formula  space group  theory  result  experiment
ordered Hf0.8Ti0.2N  R-3m  the Boltzmann equation for a metal (on r²SCAN's electron-phonon coupling, with PBEsol's spin-orbit correction)  electronic mean free path ℓ at T = 300 K from r²SCAN, with any spin–orbit coupling correction included 3.7 nm; ρph(300 K) from r2SCAN with any SOC correction 22.81 uOhm cm; ρ(300 K) for 8 nm × 8 nm wire (r2SCAN, SOC-corrected where applicable) 31.2 uOhm cm; τ_Drude(300 K) 3.95 fs; resistivity along the most resistive direction divided by that along the least resistive (r²SCAN, any spin-orbit correction included) 1.07; ρph(300 K) along the best-conducting direction (r2SCAN, SOC-corrected where applicable) 22.34 uOhm cm  -
Zr5CuPb3  P63/mcm  the Boltzmann equation for a metal (on r²SCAN's electron-phonon coupling, with PBEsol's spin-orbit correction)  electronic mean free path ℓ at T = 300 K from r²SCAN, with any spin–orbit coupling correction included 2.3 nm; ρph(300 K) from r2SCAN with any SOC correction 95.52 uOhm cm; ρ(300 K) for 8 nm × 8 nm wire (r2SCAN, SOC-corrected where applicable) 47.4 uOhm cm; electron Drude lifetime τD at T = 300 K from r2SCAN, with spin–orbit correction if any 7.5 fs; ρ_max/ρ_min over crystal directions 5.75; electrical resistivity due to phonon scattering at 300 K along the least resistive direction 42.92 uOhm cm  -
Al4 Cu2 La1 Si1  Pmm2  phonons alone in r²SCAN, at 300 K  electronic mean free path ℓ at T = 300 K from r²SCAN, with any spin–orbit coupling correction included 17.4 nm; ρph(300 K) 15.07 uOhm cm  -
Hf3 O1 Zn1  Cmcm  the Boltzmann equation for a metal (on r²SCAN's electron-phonon coupling, with PBEsol's spin-orbit correction)  electronic mean free path ℓ at T = 300 K from r²SCAN, with any spin–orbit coupling correction included 3.4 nm; ρph(300 K) from r2SCAN with any SOC correction 47.96 uOhm cm; ρ(300 K) for 8 nm × 8 nm wire (r2SCAN, SOC-corrected where applicable) 30.1 uOhm cm; electron Drude lifetime τD at T = 300 K from r2SCAN, with spin–orbit correction if any 7.3 fs; ρ_max/ρ_min over crystal directions 5.21; electrical resistivity due to phonon scattering at 300 K along the least resistive direction 24.67 uOhm cm  -
N8 Sc5 Ti3  R-3m  phonons alone in r²SCAN, at 300 K  electronic mean free path ℓ at T = 300 K from r²SCAN, with any spin–orbit coupling correction included 8.0 nm; ρph(300 K) from r2SCAN with any SOC correction 15.90 uOhm cm  -
HfZr5Si4  P4/m  the Boltzmann equation for a metal (on r²SCAN's electron-phonon coupling, with PBEsol's spin-orbit correction)  electronic mean free path ℓ at T = 300 K from r²SCAN, with any spin–orbit coupling correction included 4.5 nm; ρph(300 K) from r2SCAN with any SOC correction 37.25 uOhm cm; ρ(300 K) for 8 nm × 8 nm wire (r2SCAN, SOC-corrected where applicable) 44.5 uOhm cm; electron Drude lifetime τD at T = 300 K from r2SCAN, with spin–orbit correction if any 11.6 fs; resistivity along the most resistive direction divided by that along the least resistive (r²SCAN, any spin-orbit correction included) 1.31; ρph(300 K) along the best-conducting direction (r2SCAN, SOC-corrected where applicable) 31.34 uOhm cm  -
Pd5 Sr1  P6/mmm  phonons alone in r²SCAN, at 300 K  electronic mean free path ℓ at T = 300 K from r²SCAN, with any spin–orbit coupling correction included 6.3 nm; ρph(300 K) from r2SCAN with any SOC correction 20.59 uOhm cm  -
Ca1 Os1 Si2  P21/m  the Boltzmann equation for a metal (on r²SCAN's electron-phonon coupling, with PBEsol's spin-orbit correction)  electronic mean free path ℓ at T = 300 K from r²SCAN, with any spin–orbit coupling correction included 6.1 nm; ρph(300 K) from r2SCAN with any SOC correction 35.31 uOhm cm; ρ(300 K) for 8 nm × 8 nm wire (r2SCAN, SOC-corrected where applicable) 42.3 uOhm cm; τ_Drude(300 K) 9.8 fs; resistivity along the most resistive direction divided by that along the least resistive (r²SCAN, any spin-orbit correction included) 2.03; ρph(300 K) along the best-conducting direction (r2SCAN, SOC-corrected where applicable) 29.07 uOhm cm  -
Cu1 Ga2 Te4  I-42m  the Boltzmann equation for a metal (on r²SCAN's electron-phonon coupling, with PBEsol's spin-orbit correction)  electronic mean free path ℓ at T = 300 K from r²SCAN, with any spin–orbit coupling correction included 5.8 nm; ρph(300 K) from r2SCAN with any SOC correction 53.13 uOhm cm; ρ(300 K) for 8 nm × 8 nm wire (r2SCAN, SOC-corrected where applicable) 72.8 uOhm cm; electron Drude lifetime τD at T = 300 K from r2SCAN, with spin–orbit correction if any 13.1 fs; ρ_max/ρ_min over crystal directions 1.91; electrical resistivity due to phonon scattering at 300 K along the least resistive direction 44.69 uOhm cm  -
TaAl2  Pnma  the Boltzmann equation for a metal (on r²SCAN's electron-phonon coupling, with PBEsol's spin-orbit correction)  electronic mean free path ℓ at T = 300 K from r²SCAN, with any spin–orbit coupling correction included 6.7 nm; ρph(300 K) from r2SCAN with any SOC correction 28.31 uOhm cm; ρ(300 K) for 8 nm × 8 nm wire (r2SCAN, SOC-corrected where applicable) 41.4 uOhm cm; electron Drude lifetime τD at T = 300 K from r2SCAN, with spin–orbit correction if any 12.0 fs; ρ_max/ρ_min over crystal directions 1.82; electrical resistivity due to phonon scattering at 300 K along the least resistive direction 23.01 uOhm cm  -
La1 O3 Pd1  Pnma  phonons alone in r²SCAN, at 300 K  electronic mean free path ℓ at T = 300 K from r²SCAN, with any spin–orbit coupling correction included 1.4 nm; ρph(300 K) 143.90 uOhm cm  -
Mo1 Si1 Zr1  Pnma  phonons alone in r²SCAN, at 300 K  electronic mean free path ℓ at T = 300 K from r²SCAN, with any spin–orbit coupling correction included 6.0 nm; ρph(300 K) 40.19 uOhm cm  -
CaMg8Pd4  I4/mmm  phonons alone in r²SCAN, at 300 K  electronic mean free path ℓ at T = 300 K from r²SCAN, with any spin–orbit coupling correction included 15.7 nm; ρph(300 K) 8.71 uOhm cm  -
Al2 O1 Ti3  P4132  phonons alone in r²SCAN, at 300 K  electronic mean free path ℓ at T = 300 K from r²SCAN, with any spin–orbit coupling correction included 4.1 nm; ρph(300 K) from r2SCAN with any SOC correction 105.61 uOhm cm  -
Hf2 N1 Zn1 Zr1  Cmcm  the Boltzmann equation for a metal (on r²SCAN's electron-phonon coupling, with PBEsol's spin-orbit correction)  electronic mean free path ℓ at T = 300 K from r²SCAN, with any spin–orbit coupling correction included 3.3 nm; ρph(300 K) 47.35 uOhm cm; ρ(300 K) for 8 nm × 8 nm wire (r2SCAN, SOC-corrected where applicable) 30.1 uOhm cm; electron Drude lifetime τD at T = 300 K from r2SCAN, with spin–orbit correction if any 7.5 fs; resistivity along the most resistive direction divided by that along the least resistive (r²SCAN, any spin-orbit correction included) 3.93; ρph(300 K) along the best-conducting direction (r2SCAN, SOC-corrected where applicable) 24.89 uOhm cm  -
Nd3AlGe3  Imm2  phonons alone in r²SCAN, at 300 K  electronic mean free path ℓ at T = 300 K from r²SCAN, with any spin–orbit coupling correction included 5.5 nm; ρph(300 K) from r2SCAN with any SOC correction 58.27 uOhm cm  -
As2 Te1 Y3  P-3m1  the Boltzmann equation for a metal (on r²SCAN's electron-phonon coupling, with PBEsol's spin-orbit correction)  electronic mean free path ℓ at T = 300 K from r²SCAN, with any spin–orbit coupling correction included 15.3 nm; ρph(300 K) 19.95 uOhm cm; ρ(300 K) for 8 nm × 8 nm wire (r2SCAN, SOC-corrected where applicable) 41.7 uOhm cm; electron Drude lifetime τD at T = 300 K from r2SCAN, with spin–orbit correction if any 21.2 fs; resistivity along the most resistive direction divided by that along the least resistive (r²SCAN, any spin-orbit correction included) 2.98; ρph(300 K) along the best-conducting direction (r2SCAN, SOC-corrected where applicable) 15.53 uOhm cm  -
Sr2Cu5Al5  Amm2  phonons alone in r²SCAN, at 300 K  electronic mean free path ℓ at T = 300 K from r²SCAN, with any spin–orbit coupling correction included 8.1 nm; ρph(300 K) from r2SCAN with any SOC correction 32.97 uOhm cm  -
In3 Se2  R-3m  phonons alone in r²SCAN, at 300 K  electronic mean free path ℓ at T = 300 K from r²SCAN, with any spin–orbit coupling correction included 7.3 nm; ρph(300 K) 42.52 uOhm cm  -
As1 Te5 Zr4  C2/m  the Boltzmann equation for a metal (on r²SCAN's electron-phonon coupling, with PBEsol's spin-orbit correction)  electronic mean free path ℓ at T = 300 K from r²SCAN, with any spin–orbit coupling correction included 2.7 nm; ρph(300 K) from r2SCAN with any SOC correction 170.86 uOhm cm; ρ(300 K) for 8 nm × 8 nm wire (r2SCAN, SOC-corrected where applicable) 118.7 uOhm cm; electron Drude lifetime τD at T = 300 K from r2SCAN, with spin–orbit correction if any 6.2 fs; ρ_max/ρ_min over crystal directions 5.53; electrical resistivity due to phonon scattering at 300 K along the least resistive direction 100.21 uOhm cm  -
Cu1 Ge1 Zr1  Pnma  phonons alone in r²SCAN, at 300 K  electronic mean free path ℓ at T = 300 K from r²SCAN, with any spin–orbit coupling correction included 6.0 nm; ρph(300 K) from r2SCAN with any SOC correction 34.34 uOhm cm  -
Ge1 Sc4 Te3  Cmmm  the Boltzmann equation for a metal (on r²SCAN's electron-phonon coupling, with PBEsol's spin-orbit correction)  electronic mean free path ℓ at T = 300 K from r²SCAN, with any spin–orbit coupling correction included 6.4 nm; ρph(300 K) from r2SCAN with any SOC correction 35.12 uOhm cm; ρ(300 K) for 8 nm × 8 nm wire (r2SCAN, SOC-corrected where applicable) 52.7 uOhm cm; electron Drude lifetime τD at T = 300 K from r2SCAN, with spin–orbit correction if any 13.6 fs; resistivity along the most resistive direction divided by that along the least resistive (r²SCAN, any spin-orbit correction included) 1.24; ρph(300 K) along the best-conducting direction (r2SCAN, SOC-corrected where applicable) 31.09 uOhm cm  -
Hf2 Pd3 Zn1  P4mm  the Boltzmann equation for a metal (on r²SCAN's electron-phonon coupling, with PBEsol's spin-orbit correction)  electronic mean free path ℓ at T = 300 K from r²SCAN, with any spin–orbit coupling correction included 11.2 nm; ρph(300 K) from r2SCAN with any SOC correction 24.19 uOhm cm; ρ(300 K) for 8 nm × 8 nm wire (r2SCAN, SOC-corrected where applicable) 32.5 uOhm cm; electron Drude lifetime τD at T = 300 K from r2SCAN, with spin–orbit correction if any 16.1 fs; ρ_max/ρ_min over crystal directions 2.51; electrical resistivity due to phonon scattering at 300 K along the least resistive direction 19.34 uOhm cm  -
Ca1 P1 Pt1  P-6m2  the Boltzmann equation for a metal (on r²SCAN's electron-phonon coupling, with PBEsol's spin-orbit correction)  electronic mean free path ℓ at T = 300 K from r²SCAN, with any spin–orbit coupling correction included 5.6 nm; ρph(300 K) from r2SCAN with any SOC correction 23.88 uOhm cm; ρ(300 K) for 8 nm × 8 nm wire (r2SCAN, SOC-corrected where applicable) 24.6 uOhm cm; electron Drude lifetime τD at T = 300 K from r2SCAN, with spin–orbit correction if any 6.8 fs; ρ_max/ρ_min over crystal directions 8.25; electrical resistivity due to phonon scattering at 300 K along the least resistive direction 16.88 uOhm cm  -
Ni2HfSb  P63/mmc  the Boltzmann equation for a metal (on r²SCAN's electron-phonon coupling, with PBEsol's spin-orbit correction)  electronic mean free path ℓ at T = 300 K from r²SCAN, with any spin–orbit coupling correction included 4.3 nm; ρph(300 K) from r2SCAN with any SOC correction 49.59 uOhm cm; ρ(300 K) for 8 nm × 8 nm wire (r2SCAN, SOC-corrected where applicable) 52.9 uOhm cm; electron Drude lifetime τD at T = 300 K from r2SCAN, with spin–orbit correction if any 8.9 fs; ρ_max/ρ_min over crystal directions 3.54; electrical resistivity due to phonon scattering at 300 K along the least resistive direction 37.73 uOhm cm  -
As2 Te4 Zr5  R-3m  the Boltzmann equation for a metal (on r²SCAN's electron-phonon coupling, with PBEsol's spin-orbit correction)  electronic mean free path ℓ at T = 300 K from r²SCAN, with any spin–orbit coupling correction included 4.6 nm; ρph(300 K) from r2SCAN with any SOC correction 136.09 uOhm cm; ρ(300 K) for 8 nm × 8 nm wire (r2SCAN, SOC-corrected where applicable) 129.5 uOhm cm; electron Drude lifetime τD at T = 300 K from r2SCAN, with spin–orbit correction if any 9.7 fs; ρ_max/ρ_min over crystal directions 7.50; electrical resistivity due to phonon scattering at 300 K along the least resistive direction 96.77 uOhm cm  -
ordered Mg0.5Hg0.5  Pm-3m  the Boltzmann equation for a metal (on r²SCAN's electron-phonon coupling, with PBEsol's spin-orbit correction)  electronic mean free path ℓ at T = 300 K from r²SCAN, with any spin–orbit coupling correction included 9.3 nm; ρph(300 K) from r2SCAN with any SOC correction 9.94 uOhm cm; ρ(300 K) for 8 nm × 8 nm wire (r2SCAN, SOC-corrected where applicable) 17.0 uOhm cm; electron Drude lifetime τD at T = 300 K from r2SCAN, with spin–orbit correction if any 6.2 fs; resistivity along the most resistive direction divided by that along the least resistive (r²SCAN, any spin-orbit correction included) 1.00; ρph(300 K) along the best-conducting direction (r2SCAN, SOC-corrected where applicable) 9.94 uOhm cm  -
MnP-type MoAs  -  phonons alone in r²SCAN, at 300 K  electronic mean free path ℓ at T = 300 K from r²SCAN, with any spin–orbit coupling correction included 3.7 nm; ρph(300 K) from r2SCAN with any SOC correction 56.51 uOhm cm  -
rock-salt ScS  -  phonons alone in r²SCAN, at 300 K  electronic mean free path ℓ at T = 300 K from r²SCAN, with any spin–orbit coupling correction included 2.8 nm; ρph(300 K) from r2SCAN with any SOC correction 31.76 uOhm cm  -
LuNi2B2C  I4/mmm  the Boltzmann equation for a metal (on r²SCAN's electron-phonon coupling, with PBEsol's spin-orbit correction)  electronic mean free path ℓ at T = 300 K from r²SCAN, with any spin–orbit coupling correction included 2.8 nm; ρph(300 K) 44.34 uOhm cm; ρ(300 K) for 8 nm × 8 nm wire (r2SCAN, SOC-corrected where applicable) 53.2 uOhm cm; electron Drude lifetime τD at T = 300 K from r2SCAN, with spin–orbit correction if any 4.9 fs; resistivity along the most resistive direction divided by that along the least resistive (r²SCAN, any spin-orbit correction included) 1.09; ρph(300 K) along the best-conducting direction (r2SCAN, SOC-corrected where applicable) 43.12 uOhm cm  resistivity 36 μΩ cm (single crystal, 300 K, dc transport)
La3 Sr1 Te4  Cmmm  the Boltzmann equation for a metal (on r²SCAN's electron-phonon coupling, with PBEsol's spin-orbit correction)  electronic mean free path ℓ at T = 300 K from r²SCAN, with any spin–orbit coupling correction included 5.3 nm; ρph(300 K) 39.91 uOhm cm; ρ(300 K) for 8 nm × 8 nm wire (r2SCAN, SOC-corrected where applicable) 54.5 uOhm cm; electron Drude lifetime τD at T = 300 K from r2SCAN, with spin–orbit correction if any 8.7 fs; resistivity along the most resistive direction divided by that along the least resistive (r²SCAN, any spin-orbit correction included) 1.26; ρph(300 K) along the best-conducting direction (r2SCAN, SOC-corrected where applicable) 34.84 uOhm cm  -
Sc3SbTe2  Immm  the Boltzmann equation for a metal (on r²SCAN's electron-phonon coupling, with PBEsol's spin-orbit correction)  electronic mean free path ℓ at T = 300 K from r²SCAN, with any spin–orbit coupling correction included 4.8 nm; ρph(300 K) from r2SCAN with any SOC correction 33.39 uOhm cm; ρ(300 K) for 8 nm × 8 nm wire (r2SCAN, SOC-corrected where applicable) 38.3 uOhm cm; electron Drude lifetime τD at T = 300 K from r2SCAN, with spin–orbit correction if any 8.7 fs; ρ_max/ρ_min over crystal directions 1.43; electrical resistivity due to phonon scattering at 300 K along the least resistive direction 28.90 uOhm cm  -